How well do first-principles methods describe GdCuOSe (P4/nmm)?

Lattice constant a: calculated: PBEsol 3.876 Å | measured: 3.921 Å; 3.927 Å
Lattice constant c: calculated: PBEsol 8.569 Å | measured: 8.723 Å (powder X-ray diffraction)